At the r²SCAN level, BaAgSi (space group P2₁3) shows a lattice constant a of 6.906 Å.

At the r2SCAN+D3(BJ) level, Hf_Sb in Sb₂Se₂Te (space group R3̄m) (substituted fraction x = 1/14) shows a lattice constant a of 4.134 Å, a lattice parameter c of 29.40 Å, a mean distance between the dopant and its 6 nearest neighbours of 2.800 Å and a ΔV_atom/V_atom of -0.121 %.

At the r²SCAN level, Cs₅CuO₂Te (space group P4/mmm) shows a lattice constant a of 5.973 Å and a lattice parameter c of 9.538 Å.

At the PBEsol level, CdHg₂SeTe₂ (space group C2) shows a lattice constant a of 6.372 Å, a unit cell dimension b of 19.13 Å and a lattice parameter c of 4.501 Å.

According to r²SCAN, O_P in Ni₈In₂P (space group P4/mmm) (substituted fraction x = 1/4) has a lattice constant a of 3.650 Å, a lattice parameter c of 10.06 Å, a mean distance between the dopant and its 8 nearest neighbours of 2.175 Å and a ΔV_atom/V_atom of -0.936 %.

According to PBEsol, a (110) film of IrCoCuAl (about 8 Å thick) has a lattice constant a of 4.104 Å, a unit cell dimension b of 5.804 Å, an average nearest-neighbor distance of 2.487 Å and a geometric thickness (center to center of the outermost atoms) of 6.684 Å.

At the r²SCAN level, W substituting for Au in Au3Cu (space group Pm-3m) (1 in 24) shows a lattice constant a of 4.008 Å, a mean distance between the dopant and its 12 nearest neighbours of 2.780 Å and a ΔV_atom/V_atom of -0.270 %.

According to HSE06, RbKBi2O4 (space group C2) has a lattice constant a of 8.032 Å, a unit cell dimension b of 8.554 Å, a lattice parameter c of 5.965 Å, a theoretical density of 5.987 g/cm³, an average nearest-neighbor distance of 2.243 Å and a conventional unit cell angle β of 124.8 deg.

According to PBEsol, SnBi2PbO6 (space group R3) has a lattice constant a of 5.955 Å, a lattice parameter c of 30.88 Å, a theoretical density of 8.825 g/cm³, an average nearest-neighbor distance of 2.174 Å and an average distance d_avg from Bi to the 3 nearest atoms of 2.297 Å.

At the PBEsol level, TbPd₂Ge₂ (space group I4/mmm) shows a lattice constant a of 4.211 Å, a lattice parameter c of 10.09 Å, a theoretical density of 9.595 g/cm³, an average nearest-neighbor distance of 2.602 Å and a shortest nearest-neighbor distance of 2.416 Å.

At the r²SCAN level, Ti5Au2Al (space group I4/mmm) shows a lattice constant a of 4.046 Å and a lattice parameter c of 16.30 Å.

According to r²SCAN, TaNb₂Ru₅ (space group Pbam) has a lattice constant a of 5.413 Å, a unit cell dimension b of 10.49 Å, a lattice parameter c of 4.297 Å, a theoretical density of 11.88 g/cm³, an average nearest-neighbor distance of 2.601 Å and a shortest nearest-neighbor distance of 2.570 Å.

According to r²SCAN, As substituting for Te (site 2 of 3) in Mg2Cd2SeTe3 (space group C2) (1 in 12) has a lattice constant a of 9.070 Å, a unit cell dimension b of 12.53 Å, a lattice parameter c of 9.064 Å, a mean distance between the dopant and its 4 nearest neighbours of 2.623 Å and a ΔV_atom/V_atom of -1.391 %.

According to r²SCAN, KScTi₂O₆ (space group C2/c) has a lattice constant a of 9.296 Å, a unit cell dimension b of 11.63 Å and a lattice parameter c of 6.381 Å.

At the r²SCAN level, YCo4Sn6 (space group I-42m) shows a lattice constant a of 6.663 Å, a lattice parameter c of 9.311 Å, a theoretical density of 8.332 g/cm³, an average nearest-neighbor distance of 2.564 Å and a shortest nearest-neighbor distance of 2.496 Å.

According to r²SCAN, Sb substituting for Te (site 4 of 5) in Hg5ZnSeTe5 (space group P1) (1 in 15) has a lattice constant a of 4.531 Å, a unit cell dimension b of 9.089 Å, a lattice parameter c of 10.19 Å, a mean distance between the dopant and its 4 nearest neighbours of 2.689 Å and a ΔV_atom/V_atom of -0.303 %.

According to r²SCAN, a sheet of ZrTi2Se6 has a lattice constant a of 3.656 Å, a unit cell dimension b of 18.96 Å and a geometric thickness (center to center of the outermost atoms) of 3.129 Å.

According to r²SCAN, TaRh2Zn (space group I4/mmm) has a lattice constant a of 4.096 Å, a lattice parameter c of 6.919 Å, a theoretical density of 12.94 g/cm³, an average nearest-neighbor distance of 2.681 Å and a shortest nearest-neighbor distance of 2.681 Å.

According to r²SCAN, Ir₃Al₄ (space group R3̄m) has a lattice constant a of 4.213 Å and a lattice parameter c of 20.22 Å.

At the PBEsol level, WFe₅Al₄ (space group P4/mmm) shows a lattice constant a of 2.876 Å, a lattice parameter c of 14.27 Å, a theoretical density of 8.037 g/cm³, an average nearest-neighbor distance of 2.470 Å and a shortest nearest-neighbor distance of 2.448 Å.

According to HSE06, Si substituting for O (3-fold site) in HfO2 (space group Pca21) (1 in 16) has a lattice constant a of 5.309 Å, a unit cell dimension b of 5.111 Å, a lattice parameter c of 5.143 Å, a mean distance between the dopant and its 3 nearest neighbours of 2.294 Å and a ΔV_atom/V_atom of 4.168 %.

At the r²SCAN level, Sr_Ba (site 2 of 3) in Ba₅La₃S₈ (space group R3̄m) (substituted fraction x = 1/10) shows a lattice constant a of 8.692 Å, a lattice parameter c of 21.51 Å, a mean distance between the dopant and its 6 nearest neighbours of 2.998 Å and a ΔV_atom/V_atom of -1.103 %.

At the r2SCAN+rVV10 level, Ge_Sb in Sn₂Sb₂STe₄ (space group P3̄m1) (substituted fraction x = 1/8) shows a lattice constant a of 4.253 Å, a lattice parameter c of 17.28 Å, a mean distance between the dopant and its 6 nearest neighbours of 3.036 Å and a ΔV_atom/V_atom of -1.771 %.

At the PBEsol level, Mn₂CoSn (space group F4̄3m) (remark: doubtful) shows a lattice constant a of 5.918 Å, a theoretical density of 9.216 g/cm³, an average nearest-neighbor distance of 2.562 Å and a shortest nearest-neighbor distance of 2.562 Å. Experimentally, it has a = 6.059 Å (polycrystal, powder XRD).

At the r²SCAN level, Bi_Sn in ZrSn₂PtS₈ (space group C2/m) (substituted fraction x = 1/4) shows a lattice constant a of 12.57 Å, a unit cell dimension b of 7.496 Å, a lattice parameter c of 7.147 Å, a mean distance between the dopant and its 6 nearest neighbours of 2.713 Å and a ΔV_atom/V_atom of 2.326 %.

According to r²SCAN, antifluorite potassium hexabromoosmate has a lattice constant a of 10.35 Å. In the lab, it shows a = 10.3 Å (K2PtCl6 type).

According to PBEsol, Cd_Al (next to 6 Al, 6 Fe and 2 Mn) in MnFe₅Al₆ (space group Cmmm) (substituted fraction x = 1/18) has a lattice constant a of 4.051 Å, a unit cell dimension b of 12.19 Å, a lattice parameter c of 5.769 Å, a mean distance between the dopant and its 14 nearest neighbours of 2.704 Å and a ΔV_atom/V_atom of 1.606 %.

At the r²SCAN level, Zr_Nb (7-fold site) in Nb₃B₄ (space group C2/m) (substituted fraction x = 1/15) shows a lattice constant a of 4.573 Å, a unit cell dimension b of 14.15 Å, a lattice parameter c of 3.148 Å, a mean distance between the dopant and its 7 nearest neighbours of 2.454 Å and a ΔV_atom/V_atom of 0.938 %.

At the r²SCAN level, SrAu2Sn2 (space group P4/nmm) shows a lattice constant a of 4.691 Å, a lattice parameter c of 11.44 Å, a theoretical density of 9.482 g/cm³, an average nearest-neighbor distance of 2.900 Å and a shortest nearest-neighbor distance of 2.679 Å.

At the r²SCAN level, Al_Zn (next to 1 Se and 3 Te) in MgZn₃Se₂Te₂ (space group P3m1) (substituted fraction x = 1/12) shows a lattice constant a of 4.229 Å, a lattice parameter c of 13.99 Å, a mean distance between the dopant and its 4 nearest neighbours of 2.599 Å and a ΔV_atom/V_atom of 1.228 %.

According to r²SCAN, Hg₂Zn₄STe₅ (space group Cm) has a lattice constant a of 18.97 Å, a unit cell dimension b of 4.355 Å and a lattice parameter c of 8.705 Å.

According to r²SCAN, Ir₂Co₂PtAl₅ (space group C2/m) has a lattice constant a of 13.19 Å, a unit cell dimension b of 4.051 Å and a lattice parameter c of 5.142 Å.